{"formula": "Sr2PbO4 (strontium orthoplumbate)", "sg": "No. 139", "xc": "DFT-LDA", "theoretical direct gap Eg,dir [eV]": 1.849, "experiment": "Sr2PbO4 (orthorhombic Pbam): band gap 1.75 eV (powder, 300 K, UV-Vis diffuse reflectance)"}
{"formula": "Ge2 S1 Se5 Sn1", "sg": "No. 8", "xc": "HSE06+D3", "theoretical direct gap Eg,dir [eV]": 1.376}
{"formula": "Ge5 O12 Si1", "sg": "No. 8", "case": "at 3 GPa", "xc": "optB88-vdW", "theoretical direct gap Eg,dir [eV]": 3.597}
{"formula": "YbIn2O4", "sg": "C2/m", "case": "+4.5% shear strain between [0001] and [1-100]", "xc": "GGA-PBEsol", "remark": "4f levels left out", "theoretical direct gap Eg,dir [eV]": 0.578}